tetragonal Ag4CuZn5 (P4/mmm)
functional: r2SCAN meta-GGA
average volume per atom: 14.9 A^3/atom

trigonal HfLi3AuHg (P3m1)
functional: HISS
average volume per atom: 18.6 A^3/atom

monoclinic Ta3WAs4 (Cc)
functional: r2SCAN meta-GGA
average volume per atom: 17.5 A^3/atom

IrRh3Al12 (Imm2)
functional: SOGGA11
average volume per atom: 15.5 A^3/atom

Au8InSn2 (C2/m)
functional: GGA-PBEsol
average volume per atom: 18.6 A^3/atom

trigonal BaCaAsP (P3m1)
functional: r2SCAN meta-GGA
average volume per atom: 30.3 A^3/atom

tetragonal Hf2N2O (I4/mmm)
functional: HSE06 hybrid DFT
average volume per atom: 17.3 A^3/atom

monoclinic In2AlAs3 (C2)
functional: r²SCAN+D3(BJ)
average volume per atom: 26.1 A^3/atom

monoclinic Mg2GaGe (P21/m)
functional: r2SCAN meta-GGA
average volume per atom: 19.7 A^3/atom

monoclinic Y2Cu2Ga (C2/c)
functional: MACE-MPA-0 (machine-learned potential)
average volume per atom: 20.0 A^3/atom

rhombohedral HfNiSi (R-3m)
functional: r²SCAN+rVV10
average volume per atom: 16.1 A^3/atom

hexagonal ZrCr6P4 (P-6m2)
functional: GGA-PBEsol
average volume per atom: 12.2 A^3/atom

triclinic SnGeSe2Te2 (P1)
functional: GGA-PBEsol
average volume per atom: 31.6 A^3/atom

Li3NbO4 (Pmn21)
functional: GGA-PBEsol
average volume per atom: 11.1 A^3/atom
measured: Li3NbO4 (C2/m): volume 9.39 Å³/atom (20 K, diffraction)

post-perovskite CaSnO3
functional: PET-OMAD-S (machine-learned potential)
average volume per atom: 12.1 A^3/atom
measured: CaSnO3 (Pm-3m): volume 10.97 Å³/atom (diffraction)

monoclinic La2AsSe (C2/c)
functional: GGA-PBEsol
average volume per atom: 27.9 A^3/atom

tetragonal SrRh2Zn2 (I4/mmm)
functional: MACE-MPA-0 (machine-learned potential)
average volume per atom: 19.8 A^3/atom

Pt7SnSb2 (I4/mmm)
functional: r2SCAN meta-GGA
average volume per atom: 18.1 A^3/atom

rhombohedral La2PtPd (R-3m)
functional: r2SCAN meta-GGA
average volume per atom: 27.2 A^3/atom

P-Ti3AlC
functional: HSE06 hybrid DFT
average volume per atom: 14.3 A^3/atom

MnRh6Cd3In2 (Cmmm)
functional: GGA-PBEsol
average volume per atom: 15.7 A^3/atom

RbTlLiMnH6 (P3m1)
functional: HSE06 hybrid DFT
average volume per atom: 14.1 A^3/atom

monoclinic Li3CeBi2 (C2/m)
functional: GGA-PBEsol
average volume per atom: 22.9 A^3/atom
measured: Li3CeBi2 (P-3m1): volume 23.63 Å³/atom (200 K, diffraction)

triclinic Fe10CoNi (P-1)
functional: HSE06 hybrid DFT
average volume per atom: 12.1 A^3/atom